Calculated properties

| compound | symmetry | case | measured | method | result |
|---|---|---|---|---|---|
| iron tantalum selenide FeTaSe₄ | - | freestanding sheet | - | GGA-PBE | length of lattice vector a 3.424 Å; cell length b 5.661 Å; mean nearest-neighbor separation 2.456 Å; thickness excluding van der Waals radii 3.357 Å |
| quartz (SiO₂) | #152 | biaxially strained by -0.75% in the (0001) plane | unstrained SiO2 (P3221): a = 4.912, c = 5.404 Å (diffraction); unstrained SiO2 (α-quartz (low quartz), P3121): density 2.65 g/cm³ | GGA-PBE | length of lattice vector a 4.985 Å; cell parameter along the c axis 5.528 Å; calculated density 2.516 g/cm3; mean nearest-neighbor separation 1.636 Å; distance from oxygen to the closest atom in its first coordination shell 1.636 Å; distance from oxygen to the furthest atom in its first coordination sphere 1.639 Å |